antifluorite potassium oxide, at the r2SCAN geometry
functional: diffusion Monte Carlo
cohesive energy: 2.65 eV/atom
measured: cohesive energy 2.72 eV per atom (heats of formation)

NbF5 (niobium pentafluoride) (#12)
functional: optB86b-vdW
heat of formation: -3.20 eV/atom
measured: formation enthalpy -1813.8 kJ/mol, or -3.1331 eV/atom (298 K)

rock-salt silver fluoride (#225)
functional: r²SCAN+D3
remark: the same as without the splitting, since it is a metal in r²SCAN+D3
highest Γ phonon frequency (with NAC): 202 1/cm
measured: zone-centre LO phonon 9.6 THz (NaCl structure)

Pb5Ge3O11 (P3)
functional: DFT (LDA)
bulk modulus B0: 42 GPa
measured: bulk modulus 39.51 GPa (trigonal, single crystal, 298 K, Hill average of single-crystal constants, adiabatic, ultrasonic pulse)

cubic rubidium sulfide
functional: vdW-DF-cx
mean atomic volume: 38.2 A^3/atom
measured: volume 37.31 Å³/atom (diffraction)

manganese germanium diphosphide chalcopyrite
functional: optB86b-vdW
heat of formation: -0.07 eV/atom

monoclinic bismuth manganite (#15)
functional: vdW-DF3-opt2
remark: the same as without the splitting, since it is a metal in vdW-DF3-opt2
highest Γ phonon frequency (with NAC): 523 1/cm

CsSCN (cesium thiocyanate) (#62)
functional: optB88-vdW
elastic tensor component C33: 32.5 GPa
elastic tensor component C44: 2.8 GPa
elastic tensor component C66: 3.9 GPa

V5Si3 (pentavanadium trisilicide) (#140)
functional: DFT (LDA)
net magnetic moment μ: 0.00 μB/atom

CrB-type ZrNi
functional: DFT-PBE
longitudinal wave velocity vl: 5.04 km/s
S-wave velocity VS: 2.23 km/s
Debye temperature (ΘD): 287 K
measured: Debye temperature 270 K (CrB type)

cubic CoSe2 (Pa-3)
functional: revPBE
a-axis lattice constant: 5.897 angstrom
measured: a = 5.85 Å (C2 (pyrite type))

Nd3Ni13B2 (#191)
functional: MS2
remark: 4f moments left out
Ni spin magnetic moment ms: 0.56 Bohr magnetons